DFT results

* ordered TiAl0.5Ga0.5O3 in R3, +1.5% biaxial strain in the (0001) plane: PBEsol calculated bandgap energy 0.00 eV
* rhombohedral perovskite cesium triiodogermanate, -1% biaxial strain in the (11-20) plane: PBEsol (remark: doubtful) mean electronic dielectric constant ε∞ 8.395, static refractive index n(0) averaged over directions 2.897
* LaNi2BO6 in R32: MACE-MPA-0 (machine-learned potential) (remark: doubtful: it relaxed to a cell whose proportions differ from the given one's by over 8%) lowest optical phonon frequency at Γ (imaginary shown as negative) -61.02 1/cm
* HfWO5 in Pmn21: PBE0@PBE calculated lowest direct bandgap 3.256 eV
* lanthanum hexaboride in Pm-3m, at 2.5 GPa: r2SCAN+D3(BJ) mean atomic volume 10.0 A^3/atom; vs observed: LaB6 (Pm-3m) at ambient pressure: volume = 10.26 Å³/atom (diffraction)
* HfSi2C3 in I-4m2: PBEsol (remark: doubtful: the gap is so narrow that the bands may be inverted) me* 0.28 m0
* NbSSe, sheet, +1% biaxial strain in its plane: GFN1-xTB (tight binding) lowest optical phonon frequency at Γ (imaginary shown as negative) 136.4 1/cm
* SnAl2Zr in Pmm2, +2% uniaxial strain along [100]: revPBE+SOC (remark: doubtful) average vF 4.680 10⁵ m/s
* GaFe3Mn3Ge in P4mm: LDA density of electronic states g(E) within roughly 0.2 eV on either side of the Fermi level 0.928 states/eV per atom, DOS spin polarization near EF 12.31 %, largest local spin magnetic moment μ_spin 2.263 μB
* cubic perovskite barium metatitanate, +1.5% uniaxial strain along [110], other dimensions held: r²SCAN me* 0.62 m0; vs observed: unstrained BaTiO3 (phase not stated): electron mass = 10 m_e (smallest effective mass, slightly oxygen-deficient)
* K6O2BrI in P4/mmm: r²SCAN (remark: doubtful: it includes the strain energy of another functional's geometry) E_f -1.51 eV/atom
* SnPtS2Se2 in P2/m: B3LYP calculated lowest direct bandgap 1.545 eV